We ran SevenNet-l3i5 (machine-learned potential) on hexagonal Ti in P6/mmm, #191 (remark: without LO-TO splitting) and found that its highest Γ-point phonon frequency is 119 cm⁻¹.
When AlB2-type MgB₂ in P6/mmm, #191 ((112̄0) in-plane biaxial strain of -1.6%) is calculated with DFT (r2SCAN) (remark: without LO-TO splitting), the highest Γ-point phonon frequency is 725 cm⁻¹.
When α′-Ag₃In in Pm3̄m, #221 ((001) in-plane biaxial strain of -1.5%) is calculated with DFT (r2SCAN) (remark: without LO-TO splitting), the highest Γ-point phonon frequency is 150 cm⁻¹.
As measured, unstrained Li2S (Fm-3m) has a highest zone-centre phonon of 373 cm⁻¹ (powder, Raman spectroscopy). When antifluorite Li₂S in Fm3̄m, #225 (shear strain of +4.5% between the [110] and [001] directions) is calculated with DFT-PBEsol (remark: without LO-TO splitting), the highest Γ-point phonon frequency is 393 cm⁻¹.
We ran DFT (r2SCAN) on tetragonal TiTaW₂ in P4/mmm, #123 (remark: without LO-TO splitting) and found that its highest Γ-point phonon frequency is 268 cm⁻¹.
We ran DFT (r2SCAN) on cubic ScCu in Pm3̄m, #221 (using the YCu cell parameters) (remark: without LO-TO splitting) and found that its highest Γ-point phonon frequency is 120 cm⁻¹.
We ran DFT-PBEsol on rhombohedral Ti₂CO in R3̄m, #166 (remark: without LO-TO splitting) and found that its highest Γ-point phonon frequency is 698 cm⁻¹.
When orthorhombic Ga₂AlSb₃ in Imm2, #44 is calculated with DFT-PBEsol (remark: without LO-TO splitting), the highest Γ-point phonon frequency is 314 cm⁻¹.
As measured, unstrained GeTe (rhombohedral, R3m) has a highest zone-centre phonon of 122 cm⁻¹ (A1 mode, Raman). When α-GeTe in R3m, #160 (-3% (0001) biaxial strain, out-of-plane dimension fixed) is calculated with DFT (r2SCAN) (remark: without LO-TO splitting), the highest Γ-point phonon frequency is 163 cm⁻¹.
When tetragonal HgZn₂SSe₂ in I4̄m2, #119 is calculated with DFT-PBEsol (remark: without LO-TO splitting), the highest Γ-point phonon frequency is 279 cm⁻¹.
We ran DFT-PBEsol on TiAgGa2 in P4/mmm (remark: without LO-TO splitting) and found that its highest Γ-point phonon frequency is 252 cm⁻¹.
When rhombohedral AgBiS₂ in R3̄m, #166 is calculated with DFT-PBEsol (remark: without LO-TO splitting), the highest Γ-point phonon frequency is 251 cm⁻¹.
In experiments on CaMgC2O6 (R-3) at ambient pressure, the highest zone-centre phonon is 1441 cm⁻¹ (295 K, Raman). When dolomite (CaMgC₂O₆) (P = 6 GPa) is calculated with DFT-PBEsol (remark: without LO-TO splitting), the highest Γ-point phonon frequency is 1473 cm⁻¹.
We ran revPBE+D3(BJ) on rhombohedral RbO₃F in R3m, #160 (remark: without LO-TO splitting) and found that its highest Γ-point phonon frequency is 938 cm⁻¹.
When AgCuGe2 in P-3m1 is calculated with PET-OMat-S (machine-learned potential) (remark: without LO-TO splitting), the highest Γ-point phonon frequency is 203 cm⁻¹.
When trigonal Ta₂NbCN₂ in P3m1, #156 is calculated with DFT-PBEsol (remark: without LO-TO splitting), the highest Γ-point phonon frequency is 682 cm⁻¹.